Computed values

With HSE06, we obtain for Ag3SeF (space group R3) a calculated band gap of 1.22 eV.
Measurements on GaAgTe2 (I-42d) find a formation enthalpy of -140.2 kJ/mol. With r2SCAN+rVV10, we obtain for GaAgTe<sub>2</sub> (space group P3m1, No. 156) a formation energy of 0.05 eV/atom.
With optPBE-vdW, we obtain for SrLaAg2P2 (space group P-3m1) a formation energy of -0.82 eV/atom.
With r2SCAN+D4+SOC, we obtain for ZnCu<sub>2</sub>SiS<sub>2</sub>Te<sub>2</sub> (space group C2, No. 5) a volume of 21.6 Å³/atom.
Calculations on TiTeSe<sub>2</sub>S<sub>2</sub> (space group P-1, No. 2) with r2SCAN+D3(BJ) yield a density of 4.675 g/cm³, a mean distance to the nearest neighbour of 2.525 Å, a lattice constant a of 6.961 Å, a lattice constant b of 7.064 Å, a lattice constant c of 7.306 Å and a mean distance from the Ti site to its 6 nearest neighbours of 2.522 Å.
Calculations on In3AlSb4 (space group P-4m2) with WC (remark: doubtful: it includes the strain energy of another functional's geometry) yield a formation energy of -0.09 eV/atom.
In the lab, unstrained LiIO3 (P63) shows a thermal conductivity of 1.27 W/(m K) (in the basal plane, 298 K). In the lab, unstrained LiIO3 (α, P63) shows a thermal conductivity of 1.27 W/(m K) (single crystal, in the basal plane) and a thermal conductivity of 0.65 W/(m K) (single crystal, along c). Calculations on hexagonal LiIO<sub>3</sub> (+0.8% (0001) biaxial strain) with PBEsol yield a lowest optical phonon at the zone centre (negative if imaginary) of 106.2 cm⁻¹, a mean lattice thermal conductivity at 300 K of 2.217 W/(m K), a lattice thermal conductivity across the c axis at 300 K of 2.126 W/(m K), a lattice thermal conductivity along the c axis at 300 K of 2.401 W/(m K) and a mean lattice thermal conductivity at 300 K with a single isotope of each element of 2.221 W/(m K).
With PBEsol, we obtain for VMoC (space group P2<sub>1</sub>/m, No. 11) a density of states within about 0.2 eV of the Fermi level of 0.493 states/eV per atom, a shear modulus (Hill average) of 151.2 GPa, a Young's modulus (Hill average) of 379.4 GPa, a Drude plasma energy (mean over directions) of 4.900 eV, a resistivity times mean free path, ρλ (mean over directions) of 9.807 10⁻¹⁶ Ω m² and a Poisson's ratio (Hill average) of 0.255.
Calculations on Cs2AuCuSe2 (space group C2/m) with SevenNet-0 (machine-learned potential) yield a shear modulus (Hill average) of 6.72 GPa, a Young's modulus (Hill average) of 17.24 GPa, a Poisson's ratio (Hill average) of 0.283, a longitudinal speed of sound in a polycrystal of 2.125 km/s, a transverse speed of sound in a polycrystal of 1.169 km/s and an elastic Debye temperature of 114.9 K.
Calculations on ordered MgTe<sub>0.75</sub>S<sub>0.25</sub> (space group Cm, No. 8) with DD-r2SCANH yield a calculated smallest direct gap of 3.482 eV.
With PET-OMAD-S (machine-learned potential), we obtain for InCuZr (space group P6<sub>3</sub>/mmc, No. 194) a shear modulus (Hill average) of 33.17 GPa, a Young's modulus (Hill average) of 90.49 GPa, an elastic constant C11 of 160.4 GPa, an elastic constant C12 of 124.4 GPa, an elastic constant C13 of 56.38 GPa and an elastic constant C33 of 203.1 GPa.
Calculations on MoMg<sub>3</sub>P<sub>4</sub> (space group Pmn2<sub>1</sub>, No. 31) (ε_[100] = +0.5%, uniaxial) with LAK yield a calculated band gap of 1.03 eV.
Calculations on Sn<sub>2</sub>Al<sub>2</sub>SeS<sub>3</sub> (space group Fmm2, No. 42) with PBEsol yield a formation energy of -0.70 eV/atom.
Experimentally, unstrained TaLiO3 (R3c) has an electronic permittivity of 4.53 (single crystal, along c, 300 K, infrared reflectivity fit) and a refractive index of 2.1834 (single crystal, at 600 nm). With PBEsol, we obtain for ferroelectric TaLiO<sub>3</sub> (space group R3c, No. 161) (+1.6% biaxial strain in (10-10), no Poisson relaxation) a lowest optical phonon at the zone centre (negative if imaginary) of 134.8 cm⁻¹, a mean electronic relative permittivity of 5.040 and a long-wavelength refractive index (mean over directions) of 2.245.
With HISS, we obtain for ZrFe<sub>4</sub>Si<sub>3</sub> (space group P4/mmm, No. 123) a volume of 11.1 Å³/atom.
Calculations on Sc<sub>3</sub>YGe<sub>4</sub> (space group Cm, No. 8) with SevenNet-0 (machine-learned potential) yield a transverse speed of sound in a polycrystal of 2.070 km/s and an elastic Debye temperature of 255.0 K.